We ran r2SCAN meta-GGA on FeCo7Rh2 [P-1] and found that its theoretical band gap is 0.0 eV.
We ran HSE06 hybrid DFT on F6MgRu [#148] and found that its theoretical band gap is 2.5 eV.
We ran r2SCAN meta-GGA on CaO3Ti [#148] and found that its theoretical band gap is 4.2 eV. As measured, CaO3Ti (Pnma) has a band gap of 3.4 eV (n-type).
We ran r2SCAN meta-GGA on Al4CaMn [#51] and found that its theoretical band gap is 0.0 eV.
We ran HSE06 hybrid DFT on CrGaO8Pt2 [#65] and found that its theoretical band gap is 0.0 eV.
When F8KNa2Sn [#10] is calculated with HSE06 hybrid DFT, the theoretical band gap is 4.5 eV.
When O12Tm5V2 [#12] is calculated with r2SCAN+U (remark: 4f levels left out), the theoretical band gap is 1.2 eV.
When Te2W [#187] is calculated with HSE06 hybrid DFT, the theoretical band gap is 1.4 eV. As measured, Te2W (1T' monolayer, Pmn21) has a band gap of 0.06 eV (monolayer, film, ARPES).
When Al2As4BaSr2 [#12] is calculated with HSE06 hybrid DFT, the theoretical band gap is 0.8 eV.
When C14H14O2S2 [#2] is calculated with r2SCAN+rVV10, the theoretical band gap is 3.0 eV.
We ran r2SCAN+U on BaFeO6Ru [#149] and found that its theoretical band gap is 0.0 eV.
When KO6Rb3 [#15] is calculated with HSE06 hybrid DFT, the theoretical band gap is 0.0 eV.